DFT results

Cd$_2$Zn$_6$S$_6$TeSe in Pm, No. 6, under biaxial strain of +3% in the (100) plane
functional: DFT-LDA
hole effective mass (harmonic mean over directions): 0.272 m0

HgGaSe$_2$ in I$\bar{4}$2m, No. 121
functional: MACE-MPA-0 (machine-learned potential)
remark: without LO-TO splitting
highest optical phonon frequency at Γ: 210 cm^-1

wurtzite BeO, -0.8% uniaxial deformation along [0001]
functional: DFT (PBEsol)
mean lateral strain ε$_{lat}$: 0.131 %

BaCrOF$_4$ in Fdd2, No. 43
functional: PBE+U
cell volume per atom: 15 Å^3/atom

LaHf$_2$TaO$_8$ in I$\bar{4}$, No. 82
functional: MACE-MPA-0 (machine-learned potential)
formation energy from the elements: -3.5 eV per atom

TaZrCN in Pmm2, No. 25, at 4 gigapascals
functional: DFT (PBE)
DOS near E$_F$ (about ±0.2 eV): 0.768 states/eV per atom
avg. Fermi velocity v$_F$: 3.055 10⁵ m/s

In$_4$TeSe$_2$S in R3m, No. 160, under biaxial strain of -2.25% in the (0001) plane
functional: MACE-MPA-0+D3(BJ) (machine-learned potential)
cell volume per atom: 29 Å^3/atom

rock salt HoAs, under biaxial strain of +1.5% in the (110) plane
functional: DFT (PBEsol)
remark: not the ground state
D$_{calc}$: 8.279 g cm⁻³
mean nearest-neighbour distance: 2.878 Å
shortest Ho–neighbor distance in the first coordination shell: 2.878 Å
distance from holmium to the furthest atom in its first coordination sphere: 2.906 Å

SnPbSe$_2$ in R$\bar{3}$m, No. 166
functional: DFT (PBEsol)
cell volume per atom: 27 Å^3/atom

RuCo3Si8 in R-3m, at 2.5 GPa
functional: r2SCAN meta-GGA
DOS near E$_F$ (about ±0.4 eV): 0.314 states/eV per atom

PbSrZr$_2$O$_6$ in P4/mmm, No. 123, with the lattice vectors of CaSrZr$_2$O$_6$
functional: DFT (PBE)
calculated band gap: 3.2 eV

Nb3W3C5 in Cm, +1.6% biaxial strain in the (001) plane
functional: SevenNet-l3i5 (machine-learned potential)
elastic strain energy: 4.650 meV/atom
average in-plane stress (tensile positive): 3.949 GPa

TiFeO3 in R3c, +0.8% uniaxial strain along [0001]
functional: DFT (PBE)
magnetic moment per atom: 0.0 μ_B/atom

WN in I4/mmm, -1.2% biaxial strain in the (001) plane
functional: DFT (PBE)
DOS near E$_F$ (about ±0.2 eV): 0.351 states/eV per atom
average in-plane stress (tensile positive): -8.736 GPa

RuCoNi in I4mm, No. 107
functional: DFT (PBEsol)
remark: doubtful
magnetic moment per atom: 0.3 μ_B/atom

WMoO$_6$ in P4/nmm, No. 129, under biaxial strain of +1% in the (001) plane
functional: HSE06@PBE
calculated direct gap E$_g$,dir: 1.784 eV

Ba$_2$TiTaO$_6$ in P4/mmm, No. 123
functional: SevenNet-l3i5 (machine-learned potential)
elastic stiffness coefficient c$_{44}$: 85.71 GPa
ν$_H$: 0.257
isotropic aggregate V$_P$: 6.116 km/s
v$_t$ (polycrystal): 3.497 km/s
Debye temperature Θ$_D$ from the average sound velocity: 482.9 K

CdZn$_3$O$_4$ in R3m, No. 160
functional: MACE-MPA-0+D3(BJ) (machine-learned potential)
elastic stiffness coefficient c$_{44}$: 22.93 GPa
ν$_H$: 0.383
isotropic aggregate V$_P$: 5.218 km/s
v$_t$ (polycrystal): 2.271 km/s
Debye temperature Θ$_D$ from the average sound velocity: 323.5 K

cubic perovskite KZnF3 in Pm-3m
functional: GW (G0W0@PBE)
remark: doubtful: the step to a band edge, which was taken from another method's bands, may not hold here
calculated band gap: 7.0 eV

vacancy-ordered double perovskite Cs2TeCl6 in Fm-3m, -2.4% uniaxial strain along [110], other dimensions held
functional: HSE06 hybrid DFT
calculated direct gap E$_g$,dir: 3.692 eV

Sn2BiSb3Te8 in Cm
functional: DFT (PBE)
calculated band gap: 0.2 eV

ZrNi4As2 in P42/mnm, -1% biaxial strain in the (001) plane
functional: PET-MAD-S 1.6 (machine-learned potential)
elastic strain energy: 1.712 meV/atom
average in-plane stress (tensile positive): -2.112 GPa

CsCl-type SbIn in Pm$\bar{3}$m, No. 221
functional: r2SCAN meta-GGA
cell volume per atom: 27 Å^3/atom
measured: SbIn (F-43m): volume 33.85 Å³/atom (diffraction)

Hg$_2$Zn$_2$S$_3$Se in P3m1, No. 156
functional: LAK
hole effective mass (harmonic mean over directions): 0.301 m0

Lu2ScInN4 in I-4m2, -2.25% biaxial strain in the (110) plane, other dimensions held
functional: RPBE
calculated direct gap E$_g$,dir: 0.610 eV

Sc$_3$TlB in Pm$\bar{3}$m, No. 221, at 6 gigapascals
functional: r2SCAN+rVV10
cell volume per atom: 19 Å^3/atom
measured: Sc3TlB (Pm-3m) at ambient pressure: volume 18.47 Å³/atom (diffraction)

ZnSiO3 in Ibam
functional: DFT (PBEsol)
cell volume per atom: 14 Å^3/atom
measured: ZnSiO3 (C2/c): volume 11.05 Å³/atom (diffraction)

Ca$_2$NF in P$\bar{3}$m1, No. 164
functional: r2SCAN meta-GGA
formation energy from the elements: -2.2 eV per atom

AlCu in P$\bar{1}$, No. 2
functional: revTPSS
remark: doubtful: it includes the strain energy of another functional's geometry
formation energy from the elements: -0.2 eV per atom
measured: AlCu (C2/m): formation enthalpy -9.8 kcal/mol (298 K)

HfTiC$_2$ in P4/mmm, No. 123
functional: PET-OMat-S (machine-learned potential)
elastic stiffness coefficient c$_{44}$: 145.6 GPa
ν$_H$: 0.221
isotropic aggregate V$_P$: 7.014 km/s
v$_t$ (polycrystal): 4.198 km/s
Debye temperature Θ$_D$ from the average sound velocity: 613.3 K

B$_6$N$_5$As in R32, No. 155
functional: DFT-LDA
hole effective mass (harmonic mean over directions): 0.412 m0

Ga2NP in P-4m2
functional: PET-MAD-S 1.6 (machine-learned potential)
remark: without LO-TO splitting
highest optical phonon frequency at Γ: 512 cm^-1